- norsethite BaMg(CO3)2 in R-3m: r²SCAN compression modulus 81 GPa; vs lab value: BaMg(CO3)2 (R-3c): bulk modulus 66.2 GPa (single crystal, single-crystal X-ray diffraction in a diamond-anvil cell)
- GdMgZn2N16H32Cl8 in P2/m: r2SCAN+rVV10 compression modulus 27 GPa
- KNaCaLu4O8 in P21/m: r²SCAN compression modulus 74 GPa
- NaSrP in P-62m: r2SCAN+rVV10 compression modulus 42 GPa
- Y2Hf2O7 pyrochlore: GGA-PBEsol compression modulus 179 GPa
- GaGe3As4 in P4332: r2SCAN+rVV10 compression modulus 37 GPa
- Y3O4 in R-3m: r²SCAN compression modulus 150 GPa
- Li2Mg3HfW2O12 in R3: r2SCAN+U compression modulus 139 GPa
- Y2ThNi9 in R-3m: r²SCAN compression modulus 147 GPa
- N3S4O2F in P21/c: r2SCAN+rVV10 compression modulus 15 GPa
- Zn2NiRe2TeO14 in P-3: r2SCAN+rVV10 compression modulus 63 GPa
- KZr2Se3S in Cmcm: r2SCAN+rVV10 compression modulus 33 GPa
- Sc3Hf3Ru8Bi2 in Pm-3m: GGA-PBEsol compression modulus 192 GPa
- Ag31Cu(SO4)8Te8 in R3: r²SCAN compression modulus 45 GPa
- NaGe30MoTe32 in R3m: r2SCAN+rVV10 compression modulus 37 GPa
- Ge39TcTe8Se32 in P1: r²SCAN compression modulus 20 GPa
- LaPaB4C2 in R-3m: r²SCAN compression modulus 173 GPa
- ramsdellite TiO2: r2SCAN+U compression modulus 90 GPa; vs lab value: bulk modulus 309 GPa (quasi-hydrostatic compression in a laser-heated diamond anvil cell)
- Hf3N4 in P2/c: r²SCAN compression modulus 192 GPa; vs lab value: Hf3N4 (phase not stated): bulk modulus 227 GPa
- Sc15N17 in I4mm: r2SCAN+rVV10 compression modulus 186 GPa
- Ba2Al2Se5 in Pbca: r2SCAN+rVV10 compression modulus 37 GPa
- KW6Te8 in R-3: r²SCAN compression modulus 41 GPa
- AgCuSb2S4 in Pmc21: r2SCAN+D4 compression modulus 49 GPa
- IrTaO4 in I41md: r²SCAN compression modulus 265 GPa